Simulation summary

Within SCAN+rVV10, AlN in F-43m (at 3 GPa) is found to have a computed direct band gap of 5.035 eV. Measurements on AlN (F-43m) find a smallest direct gap of 5.93 eV (film, spectroscopic ellipsometry).
Within optB86b-vdW, C4H16B5NO11 in P1, #1 (biaxial ε∥ = +1.5%, (001) plane) is found to have a computed direct band gap of 5.376 eV.
Within r2SCAN meta-GGA, NaCuCdS2 in P3m1, #156 is found to have a computed direct band gap of 0.440 eV.
Bi2Si3O9 in P6_3/m, #176 (biaxial ε∥ = +1.5%, (10-10) plane) was studied in B3PW91, where its computed direct band gap equals 5.429 eV.
Within PBEsol+D3(BJ), Ca2PN3 in Cmce, #64 is found to have a computed direct band gap of 2.510 eV.
Within HISS, Na4TeO5 in I4, #79 is found to have a computed direct band gap of 4.731 eV.
Lu2S2Te in Immm, #71 was studied in TPSSh, where its computed direct band gap equals 2.819 eV.
Within HSE06 hybrid DFT, In3Al3P4As2 in P3m1 is found to have a computed direct band gap of 1.802 eV and a reciprocal of the direction-averaged inverse hole effective mass of 0.291 m_e.
Within vdW-DF-cx, C3H3IO2 in Cmce, #64 (at 1 gigapascals) is found to have a computed direct band gap of 2.515 eV.
chalcopyrite CuInTe2 (uniaxial strain ε = -1.5% along [001]) was studied in HSE06 hybrid DFT, where its computed direct band gap equals 1.028 eV, its strain energy Es equals 0.841 meV per atom and its axial stress under uniaxial loading (tensile positive) equals -0.540 GPa. In experiments on unstrained CuInTe2 (chalcopyrite, I-42d), the band gap is 0.95 eV (298 K).
B2SbAs in Cm, #8 was studied in HSE06 hybrid DFT, where its computed direct band gap equals 1.298 eV and its reciprocal of the direction-averaged inverse hole effective mass equals 0.283 m_e.
Zr3TiO8 in P-43m, #215 was studied in HSE12, where its computed direct band gap equals 5.740 eV.
cubic double perovskite Pb2ScNbO6 was studied in DFT-LDA, where its computed direct band gap equals 2.486 eV. When Pb2ScNbO6 (alloy, Pm-3m) is measured, the band gap is 3.2 eV (optical absorption edge).
Cs2InBiI6 in R3, #146 was studied in HSE06 hybrid DFT, where its computed direct band gap equals 1.308 eV and its reciprocal of the direction-averaged inverse hole effective mass equals 0.126 m_e.
Within HSE06 hybrid DFT, Al4B3P7 in Imm2, #44 (lattice fixed to that of Al4B3As7) is found to have a computed direct band gap of 1.869 eV.
Within PBE0, Ga4Al3Sb2As5 in Imm2, #44 is found to have a computed direct band gap of 1.778 eV.
Within vdW-DF-C09, Rb3NbO4 in I-42m (+3% biaxial strain in the (100) plane) is found to have a computed direct band gap of 3.343 eV.
CSe2 in Pbcn, #60 (at 2 gigapascals) was studied in DD-RSH-CAM, where its computed direct band gap equals 3.171 eV.
C4Br4S3 in P-1, #2 (biaxial ε∥ = -0.75%, (010) plane) was studied in HSE06+D3, where its computed direct band gap equals 2.762 eV.
BiPb2NbO6 in Amm2, #38 was studied in HSE06 hybrid DFT, where its computed direct band gap equals 2.744 eV.
Within QSGW, Ca2ScNbO6 in Fm-3m, #225 is found to have a computed direct band gap of 5.653 eV.
C16H10HgN4S4 in C2, #5 ((001) biaxial strain, ε∥ = -2.4%, ε⊥ = 0) was studied in r2SCAN+D3(BJ), where its computed direct band gap equals 2.613 eV.
Mg3S2Te in P-3m1 was studied in optB88-vdW, where its computed direct band gap equals 1.035 eV.
CO2 in Pbcn, #60 (at 0.5 gigapascals) was studied in vdW-DF2, where its computed direct band gap equals 6.216 eV.
Within rev-vdW-DF2, SnS2 in R-3m, #166 (uniaxial strain ε = +1.2% along [1-100]) is found to have a computed direct band gap of 0.979 eV. Experimentally, unstrained SnS2 (P-3m1) has a smallest direct gap of 2.88 eV (optical measurement).
Within AM05, AlAs (biaxial ε∥ = -2%, (001) plane) is found to have a computed direct band gap of 1.938 eV. In experiments on unstrained AlAs (F-43m), the smallest direct gap is 3.0 eV (300 K).
Within HSE06 hybrid DFT, LiNbFeSn in F-43m (+0.5% biaxial strain in the (001) plane) is found to have a computed direct band gap of 1.784 eV, a strain energy Es of 0.541 meV per atom and an average in-plane stress (tensile positive) of 1.520 GPa.
Al5PAs3Sb in Imm2 (on the lattice of Ga5PAs3Sb) was studied in HSE06 hybrid DFT, where its computed direct band gap equals 1.781 eV.
Within RS-DDH, C6H10Cl4N4Sn in P-1, #2 is found to have a computed direct band gap of 3.711 eV.
Within HSEsol, ZrTi2GeO8 in Cm (at 10 GPa) is found to have a computed direct band gap of 4.582 eV.
Within GW (G0W0@PBEsol), ZrSnS4 in P-4m2, #115 is found to have a computed direct band gap of 1.832 eV.
Within PBEsol+D3(BJ), C25H23NSe in C2 is found to have a computed direct band gap of 1.811 eV.